Q: What does GLLB-SC give for the (010) surface of SnGeTe2 (Cm) (4.3 Å film)?
A: The calculated smallest direct gap is 1.231 eV.

Q: What does PBEsol give for the (11-20) surface plane of Pb2SSe (#166) (thickness t = 4.3 Å)?
A: The calculated smallest direct gap is 1.785 eV.
Experimentally, bulk PbS0.5Se0.5 (alloy, Fm-3m) has a band gap of 0.33 eV (300 K).

Q: What does revPBE give for a (110)-oriented film of BN (boron nitride) (approximately 8 Å thick, with Al on the outermost B sites) (remark: doubtful: the gap is so narrow that the bands may be crossed or inverted)?
A: The calculated smallest direct gap is 0.096 eV.

Task: estimate the PBE result for Sn2GeSeTe2 (#156).
Answer: calculated smallest direct gap 0.397 eV

Q: What does HSE06@PBE give for a sheet of ZrSSe (P3m1) (3 layers)?
A: The calculated smallest direct gap is 2.226 eV.

Task: estimate the HSE03 result for the (10-10) surface plane of wurtzite mercury(II) telluride (thickness t = 16.0 Å).
Answer: calculated smallest direct gap 0.624 eV
Experiment gives bulk HgTe (zincblende, F-43m) a band gap of 0.0 eV (298 K, zero-gap, direct).

Q: What does HSE03 give for a 2D slab of WSeTe (#186) (2-layer) (remark: doubtful: the step to a band edge, which was taken from another method's bands, may not hold here)?
A: The calculated smallest direct gap is 0.990 eV.

Q: What does LAK give for the (110) surface plane of Na2PS3 (#12) (thickness t = 16.7 Å)?
A: The calculated smallest direct gap is 3.764 eV.